| crystal | space group | case | method | volume [Å³/atom] | experiment |
|---|---|---|---|---|---|
| Pd2B | #58 | - | DFT-HSE06 | 12.6 | volume 12.47 Å³/atom (diffraction) |
| TiVPd2Si4 | #123 | - | DFT-r2SCAN | 13.6 | - |
| BaSe3 | #12 | - | DFT-r2SCAN | 29.6 | BaSe3 (P-421m): volume 28.15 Å³/atom (diffraction) |
| Sc2AlInO6 | #14 | - | SevenNet-0+D3(BJ) (machine-learned potential) | 10.7 | - |
| CdZn4Se4Te | R3m | -1.6% biaxial strain in the (11-20) plane | DFT-r2SCAN | 24.5 | - |
| Pd2PtAu | #123 | - | DFT-r2SCAN | 15.6 | - |
| Sr3Ca3Pt3Ag2Au | #5 | - | DFT-HSE06 | 26.8 | - |
| CuPbBi | F-43m | - | optB88-vdW | 26.4 | - |
| FrLi3S2 | #164 | - | PET-MAD-S 1.6 (machine-learned potential) | 33.4 | - |
| Hf3ZnN | #221 | - | DFT-HSE06 | 16.8 | - |
| W4Nb3Mo | #8 | - | HISS+SOC | 16.3 | - |
| CaCd5As4 | #164 | - | DFT-PBEsol | 23.0 | - |
| Mg3SnS2Te2 | #156 | pressurized to 6 GPa | DFT-HSE06 | 26.4 | - |
| Ru2Al3 | I4/mmm | +1% uniaxial strain along [100] | DFT (LDA) | 13.3 | - |
| PtAgCuAl | #131 | - | HISS | 14.5 | - |
| W5Ag | #65 | under biaxial strain of -1% in the (001) plane | MACE-MPA-0 (machine-learned potential) | 16.1 | - |
| Nb2Pd | P4/nmm | - | DFT-r2SCAN | 17.0 | - |
| Si2S3O | #5 | - | DFT-r2SCAN | 20.6 | - |
| BeZnSe2 | P-4m2 | - | r²SCAN+D4 | 19.7 | - |
| Ca2In3GaTe8 | #6 | under biaxial strain of +2.4% in the (010) plane | DFT-r2SCAN | 35.4 | - |
| In4SSe | C2/m | -1% biaxial strain in the (001) plane | DFT-HSE06 | 26.6 | - |
| MgGe2 | R-3m | - | DFT (LDA) | 20.4 | - |
| Cd3S2Se | #36 | - | SevenNet-l3i5 (machine-learned potential) | 27.4 | - |
| AgAu2TeSe3I | #8 | - | r²SCAN+SOC | 29.2 | - |
| InSbS3 | Cmc21 | -1.2% uniaxial strain along [010] | PBEsol+D3(BJ) | 22.0 | - |
| RbS3Br | #160 | - | MACE-MPA-0 (machine-learned potential) | 35.1 | - |
| YRuCu | #74 | under biaxial strain of +2% in the (001) plane | DFT-HSE06 | 17.4 | - |
| ZrNiSi | P63mc | - | PET-OMat-S (machine-learned potential) | 15.3 | - |
| LaIrZn | #187 | - | HSEsol | 21.3 | - |
| TiHfAu | P4/nmm | - | HISS+SOC | 18.7 | - |
| PtAg3 | #221 | +2% strain applied along the [111] axis | PET-OMAD-S (machine-learned potential) | 16.2 | - |
| CsNaCdS2 | #119 | - | DFT-PBEsol | 27.0 | - |